Calculated properties

When a (100) slab of PdNi4 (≈7-Å-thick layer, film plane {211} in the underlying cubic frame, outermost Ni exchanged for Co) is calculated with WC, the work function is 4.5 eV.
When an ultrathin sheet of HgTeCl [P-1] (number of layers: 3) is calculated with r²SCAN+D3(BJ), the ionization energy is 5.5 eV.
When Pb4SnTe5 [I4/mmm] is calculated with MACE-MPA-0 (machine-learned potential), the elastic constant C44 is 12.34 GPa, the Poisson's ratio (Hill average) is 0.273, the longitudinal speed of sound in a polycrystal is 2.945 km/s, the transverse speed of sound in a polycrystal is 1.645 km/s and the elastic Debye temperature is 166.9 K.
We ran optB88-vdW on Ba substituting for Sr (next to 4 Ag and 3 Ga) in Sr2AgGa [P21/m] (1 in 16) (remark: doubtful: it includes the strain energy of another functional's geometry) and found that its substitution energy is 0.1 eV.
We ran HSE06 on VMoTaO6(101) [P-421m] (8.3 Å thin film) and found that its calculated smallest direct gap is 0.914 eV.
When the neutral magnesium vacancy (11-fold site) in BaMg6Zn4 [P-6m2] (33-atom supercell, elemental reference states) is calculated with HSE06 (remark: doubtful: it includes the strain energy of another functional's geometry), the formation energy is 1.3 eV.
We ran PET-OMat-S (machine-learned potential) on the (010) surface of NbFeGe [Pnma] (5.7 Å film) and found that its surface energy is 2.2 J/m2.
When a cobalt dopant on an indium site in CuAu-type CuInS2 (on 1 of 8 sublattice sites) is calculated with HSE06, the calculated widest gap near the Fermi level is 1.159 eV, the calculated gap between filled and empty levels is 0.000 eV and the largest spin moment on one atom is 2.474 μB. In the lab, undoped CuInS2 (chalcopyrite, I-42d) shows a band gap of 1.55 eV (single crystal, optical absorption).
We ran r²SCAN+SOC on Zr3Ti3Ge2Si(10-10) [P-62m] (6.1 Å thin film) (remark: doubtful: it includes the strain energy of another functional's geometry) and found that its surface energy is 2.3 J/m2.
We ran HISS on InGa4AsSb4 [Cm] (remark: doubtful) and found that its calculated widest gap near the Fermi level is 0.851 eV.
When Sr2Pd2Ag(100) [P4/mbm] (14.8 Å thin film) is calculated with WC (remark: doubtful: it includes the strain energy of another functional's geometry), the surface energy is 1.0 J/m2.
When Pb substituting for Mg (site 1 of 2) in Mg2La [P63/mmc] (1 in 24) is calculated with PBEsol, the substitution energy is -1.0 eV.